Simulation summary

Within GGA-PBEsol, cubic perovskite BaTiO3 (+1% uniaxial strain along [001]) is found to have a volume of 12.7 A^3/atom. Experimentally, unstrained BaTiO3 (Pm-3m) has a volume of 12.86 Å³/atom (diffraction).
Within GGA-PBE, vacancy-ordered double perovskite Cs2WCl6 [Fm-3m] is found to have a volume of 32.8 A^3/atom. Experiment gives it a volume of 29.87 Å³/atom (293 K, diffraction).
Within HSE, an isolated sheet of Ge4 S2 Se1 Te1 (remark: doubtful) is found to have an electron affinity (EA) of 3.12 eV.
Mg1 O2 Zn1 [No. 166] (-1% uniaxial strain along [11-20]) was studied in GGA-PBEsol, where its min. optical phonon freq. at Γ (imag. as negative) equals 107.3 cm^-1, its ⟨ε_∞⟩ equals 4.097 and its direction-averaged n(0) equals 2.024.
Within PET-OMat-S+D3(BJ) (machine-learned potential), orthorhombic SiSe2 [Ibam] (-1.5% biaxial strain in the (100) plane) (remark: without LO-TO splitting) is found to have a highest Γ-point phonon frequency of 496 cm^-1. As measured, unstrained SiSe2 (bulk chain structure of edge-sharing tetrahedra, Ibam) has a highest zone-centre phonon of 515 cm⁻¹ (Raman).
2H-SiGe (-1.2% uniaxial strain along [11-20]) was studied in LDA, where its volume equals 20.4 A^3/atom.
Ge3 N4 [No. 220] was studied in PET-MAD-S 1.6 (machine-learned potential), where its ΔE_f equals -0.13 eV per atom. As measured, Ge3 N4 (phase not stated) has a formation enthalpy of -15.1 kcal/mol, or -0.0935 eV/atom (298 K).
S2 Sc2 Se1 [No. 119] was studied in r²SCAN, where its electron effective mass equals 0.29 m_e.
Within MACE-MPA-0 (machine-learned potential), Ag1 Li1 Mg2 [No. 225] (-0.75% uniaxial strain along [111]) is found to have a volume of 18.5 A^3/atom.
Ni1 Si2 Ta1 [No. 139] (at 2.5 GPa) was studied in MACE-MPA-0 (machine-learned potential), where its volume equals 13.3 A^3/atom.
Within r²SCAN, Ca2 Hf1 O6 Sn1 [No. 225] (remark: doubtful: it includes the strain energy of another functional's geometry) is found to have a ΔE_f of -3.00 eV per atom.
Cd1 Fe2 O4 [No. 141] (-2% biaxial strain in the (001) plane) was studied in GGA-PBEsol (remark: doubtful), where its E(ε) − E(0) equals 3.377 meV/atom.
Within HSE06@PBE, M'-LuTaO4 [No. 13] is found to have a calculated E_g of 6.05 eV.
wurtzite AlAs (+3% biaxial strain in the (0001) plane) was studied in GGA-PBE, where its volume equals 24.7 A^3/atom. Experimentally, unstrained AlAs (F-43m) has a volume of 22.67 Å³/atom (diffraction).
Li8 O6 W1 [No. 148] (+1.5% biaxial strain in the (0001) plane) was studied in GGA-PBEsol, where its a equals 5.451 Å, its unit cell dimension c equals 15.13 Å, its calculated density equals 4.292 g/cc, its ⟨d_NN⟩ equals 1.935 Å, its shortest Li–X distance (X in the first shell) equals 1.888 Å and its longest Li bond length in the first coordination shell equals 2.548 Å.
Within GGA-PBE, Hg3 Zr1 [No. 221] is found to have a volume of 22.1 A^3/atom. When it is measured, the volume is 20.79 Å³/atom (diffraction).
beta-Y2Si2O7 [C2/m] (+1.5% biaxial strain in the (001) plane) was studied in GGA-PBEsol, where its electron effective mass equals 0.53 m_e.
As4 Ga3 In1 [No. 115] was studied in PBEsol0, where its calculated E_g equals 1.49 eV. In experiments on In0.25Ga0.75As (alloy, F-43m), the band gap is 1.18 eV (film, strained on GaAs, optical measurement).
Within GGA-PBEsol, ZrMnSi2 [Pmn21] is found to have a ΔE_f of -0.64 eV per atom.
Within PET-OMat-S (machine-learned potential), B1 Ga1 N1 P1 [No. 156] (on the lattice of InBNP) is found to have a G_VRH of 48.95 GPa, a Hill-averaged Young's modulus of 109.2 GPa, an elastic stiffness c11 of 201.7 GPa, an elastic stiffness c12 of 21.14 GPa, an elastic stiffness c13 of -8.41 GPa and an elastic stiffness c33 of 74.44 GPa.
O5 Sb1 Ta1 [No. 10] was studied in GGA-PBEsol, where its ΔE_f equals -2.07 eV per atom.
NbSi3C2Ge2 [Cm] was studied in GFN1-xTB (tight binding), where its Debye temperature from elastic wave velocities equals 383.8 K.
Within LDA+U, double perovskite Ba2FeMoO6 (-0.75% uniaxial strain along [111]) is found to have a calculated E_g of 0.00 eV.
Within GGA-PBEsol, As4 Cu7 Mn1 [No. 111] (at 1 GPa) is found to have a DOS within ~0.4 eV of E_F of 0.355 states/eV per atom, a spin polarization P close to the Fermi level of 26.42 % and a largest on-site spin moment of 2.740 μ_B.
Within PBE+D3, Al4Se3S [P3m1] (remark: without LO-TO splitting) is found to have a highest Γ-point phonon frequency of 466 cm^-1.
VNbO4 [Cmmm] was studied in GGA-PBE, where its magnetic moment per atom equals 0.30 μB per atom.
Within PET-OMat-S (machine-learned potential), Al1 Ce2 O6 Ru1 [No. 123] (at 5 GPa) is found to have a volume of 11.3 A^3/atom.
In4 S1 Se3 [No. 8] was studied in PET-OMat-S+D3(BJ) (machine-learned potential) (remark: without LO-TO splitting), where its highest Γ-point phonon frequency equals 268 cm^-1.
K2TiCl6 [P21/c] was studied in LDA (remark: doubtful), where its harmonic mean of the directional hole effective masses equals 0.898 m_e.
Within WC, In1 N3 Sc1 Y1 [No. 156] (remark: doubtful) is found to have a harmonic mean of the directional hole effective masses of 0.415 m_e.
Within SevenNet-l3i5+D3(BJ) (machine-learned potential), Cl2 I1 K3 [No. 187] (at 8 GPa) is found to have a volume of 26.7 A^3/atom.
Br1 Cl4 Li5 [No. 71] (-1.2% biaxial strain in the (010) plane) was studied in GGA-PBEsol, where its E(ε) − E(0) equals 1.266 meV/atom and its mean in-plane stress σ_∥ (positive = tensile) equals -0.885 GPa.